Simulation summary

1. AlAs5B2Ga2 in Cm, (0 1 0) face, film 7.4 angstroms in thickness: r2SCAN+SOC theoretical band gap E_g 1.12 eV
2. Hf2FePtSb2 in I-42d: r2SCAN theoretical band gap E_g 1.30 eV
3. ordered In0.8Al0.2N in I-4m2, (1 0 0) face, film 5.1 angstroms in thickness: r2SCAN (remark: doubtful: the cells may differ in a second way, such as a distortion that only some of them made, so their differences needn't come from the stated change) theoretical band gap E_g 0.58 eV
4. α-PbCl2-type F2Mn: PBEsol+DMFT (remark: not the ground state) theoretical band gap E_g 5.87 eV; vs observed: F2Mn (phase not stated): band gap = 9.9 eV (polymorph uncertain)
5. CsRbCaCl4, (100) film, about 8 Å thick: PBEsol theoretical band gap E_g 4.55 eV
6. Ga2PSb in C2/m: vdW-DF2 theoretical band gap E_g 0.00 eV
7. WB4 in P63/mmc, (10-10) surface, 5.1 Å film: r2SCAN+SOC theoretical band gap E_g 0.00 eV
8. Ti4SiC2Sb in P-6m2, (11-20) surface, 4.7 Å film: HSE06 theoretical band gap E_g 0.00 eV
9. Li4Hf3TiRh4Pb4 in P-43m: HSE06 theoretical band gap E_g 1.55 eV
10. intermetallic Ti5Au2Al in I4/mmm: HSE06 theoretical band gap E_g 0.00 eV
11. PdCo2NiGe2 (palladium cobalt nickel germanide) in P3m1, (11-20) face, film 8.0 angstroms in thickness: HISS theoretical band gap E_g 0.00 eV
12. intermetallic HfIrCoIn in F-43m, (1 1 0) face, film 9.0 angstroms in thickness: HSEsol theoretical band gap E_g 0.00 eV
13. Ba2CrF6 (barium chromium fluoride) in Cmce: r2SCAN0 theoretical band gap E_g 5.28 eV
14. KN3 (potassium nitride) in R-3m, (11-20) face, film 10.3 angstroms in thickness: LAK theoretical band gap E_g 4.09 eV
15. CsRb2LaF6 (cesium rubidium lanthanum fluoride) in C2/m, (0 1 0) face, film 7.0 angstroms in thickness: r2SCAN theoretical band gap E_g 6.07 eV
16. SrRhAs (strontium rhodium arsenide) in P63/mmc, (11-20) face, film 6.2 angstroms in thickness: LDA theoretical band gap E_g 0.00 eV
17. Cl2Se2Th in C2/m, isolated sheet, 3-layer: HSE06+D3(BJ) theoretical band gap E_g 2.18 eV
18. LaTl2BiSe4 (lanthanum thallium bismuth selenide) in P2/m: evGW0@r2SCAN theoretical band gap E_g 1.11 eV
19. Rh4Al3GaGe2 (rhodium aluminum gallium germanide) in Cm: PBEsol theoretical band gap E_g 0.00 eV
20. SnGeSi4 in I-4m2: optPBE-vdW theoretical band gap E_g 0.38 eV
21. HI2K in I4/mcm, (1 0 0) face, film 7.9 angstroms in thickness: HSE06 theoretical band gap E_g 5.05 eV
22. WMo in Fd-3m, (111) surface, 14.5 Å film: HSE06 theoretical band gap E_g 0.00 eV
23. PaO2 (protactinium oxide) in Fm-3m, (3 1 1) face, film 8.1 angstroms in thickness: r2SCAN theoretical band gap E_g 0.00 eV
24. W2MoS6 (tungsten molybdenum sulfide) in Cm: rev-vdW-DF2 theoretical band gap E_g 0.95 eV
25. CsKZn2SbP in C2/m: AM05 theoretical band gap E_g 0.41 eV
26. Cu2InSn in Pmmn, (100) surface, 6.1 Å film: LDA theoretical band gap E_g 0.00 eV
27. Hg4MgS2Se3 in Imm2: HSE06 theoretical band gap E_g 0.64 eV
28. AgF2 (silver fluoride) in I4/mcm: HSE06 theoretical band gap E_g 1.00 eV; vs observed: AgF2 (alpha-AgF2, Pbca): band gap = 2.2 eV (ceramic, spectroscopic ellipsometry)
29. intermetallic Ti4Ag3 in I4/mmm, (1 1 0) face, film 4.1 angstroms in thickness: r2SCAN theoretical band gap E_g 0.00 eV
30. intermetallic MgTi in P4/nmm: PBEsol theoretical band gap E_g 0.00 eV
31. Hf2Ge (hafnium germanide) in I4/mcm, (1 0 1) face, film 10.2 angstroms in thickness: PBEsol theoretical band gap E_g 0.00 eV; vs observed: bulk Hf2Ge (I4/mcm): band gap = 0 eV (metallic, no gap)
32. ZrS (zirconium sulfide), thin film exposing the (100) face, roughly 9 Å in thickness, outermost S sites occupied by O: HSE06 theoretical band gap E_g 0.00 eV